HgNa$_3$F$_6$ (R3), at a pressure of 4 GPa | HSE12s (remark: doubtful: a missing or small moment may come from starting with too little spin, or none) | theoretical bandgap energy: 0.00 eV
ordered Sb$_2$Se$_{0.5}$Te$_{2.5}$ (R$\bar{3}$m) | r2SCAN+rVV10 | lattice constant a: 4.243 Å | c-axis lattice parameter: 61.29 Å | D$_{calc}$: 6.275 g/cm³ | average distance from each atom to its closest neighbor: 3.010 Å
PtNb$_7$ (I4/mmm) | r2SCAN | theoretical bandgap energy: 0.00 eV
GaAgCsFrCl$_6$ (F$\bar{4}$3m) | PET-MAD-S 1.6 (machine-learned potential) | formation energy from the elements: -1.64 eV/atom
ordered In$_{0.5}$Ga$_{0.5}$Sb (Pmc2$_1$) | r2SCAN | D$_{calc}$: 5.570 g/cm³ | average distance from each atom to its closest neighbor: 2.701 Å | lattice constant a: 4.465 Å | cell length b: 7.754 Å | c-axis lattice parameter: 7.371 Å | mean distance d$_{avg}$ of the 4 nearest atoms from the Sb site: 2.748 Å
TiSiC2 (R3m) | PBEsol+DMFT | theoretical bandgap energy: 1.28 eV
Bi$_2$Rh$_2$SeS (P2$_1$) | PBEsol (remark: doubtful: the gap is so narrow that the bands may be inverted) | average electron effective mass: 0.38 m_e
N (Immm), at a pressure of 4.5 GPa | r2SCAN+D3(BJ) | average volume per atom: 13.9 Å³ per atom
Ca4Zn2SbAsBi2 (Cm) | GW (G0W0@r2SCAN) | theoretical smallest valence-to-conduction band gap at the same k-point: 0.950 eV
GaIn$_2$NaF$_6$ (Fm$\bar{3}$m) | PBEsol | bulk modulus K: 50 GPa
Al$_2$Mg$_2$S$_2$Se$_3$ (P$\bar{3}$m1), -1.5% uniaxial deformation along [1$\bar{1}$00] | rVV10 | minimum optical phonon frequency ω$_{min}$ at the Γ point (imaginary modes negative): 37.85 cm-1
Ag$_2$Mg (C2/c) | HSE06 | theoretical bandgap energy: 0.00 eV
Na2Ga2O2SSe (Pm), +2% biaxial strain in the (001) plane | MACE-MPA-0 (machine-learned potential) | average volume per atom: 20.3 Å³ per atom
Ag$_2$CuNi (C2/m) | PET-OMat-S (machine-learned potential) | average volume per atom: 14.5 Å³ per atom
Ge$_2$SiC (P$\bar{4}$m2), at a pressure of 6 GPa | HSE06 | electronic density of states near the Fermi level (within about 0.2 eV): 0.014 states/eV per atom
omega-phase Ti | PET-MAD-S 1.6 (machine-learned potential) | average volume per atom: 17.1 Å³ per atom [experimental value: Ti (P63/mmc): volume 17.66 Å³/atom (diffraction)]
AuAl (P4/nmm) | HSEsol | electronic density of states near the Fermi level (within about 0.4 eV): 0.245 states/eV per atom
GePb$_2$Si$_2$C$_4$Sn (P1), +1% uniaxial deformation along [001] | PBEsol | theoretical bandgap energy: 0.42 eV
Sc$_3$BiS$_2$Te$_4$ (R3m) | r2SCAN+D3(BJ) | formation energy from the elements: -1.26 eV/atom
LiAu (I4$_1$/amd) | PBEsol (remark: without LO-TO splitting) | highest optical phonon frequency at Γ: 371 cm-1
PtSn$_2$S$_4$Se$_2$ (C2/m), +0.5% equibiaxial strain in (100) | PET-OMat-S+D3(BJ) (machine-learned potential) | minimum optical phonon frequency ω$_{min}$ at the Γ point (imaginary modes negative): 54.20 cm-1
NiTi$_3$ (P4/mmm) | HSE06 | formation energy from the elements: -0.15 eV/atom
ZnWO4 (C2/c) | r2SCAN+rVV10 | average volume per atom: 11.8 Å³ per atom [experimental value: ZnWO4 (P2/c): volume 11.07 Å³/atom (293 K, diffraction)]
Sn$_4$Cu$_2$Pd (R$\bar{3}$m) | LDA | average volume per atom: 19.7 Å³ per atom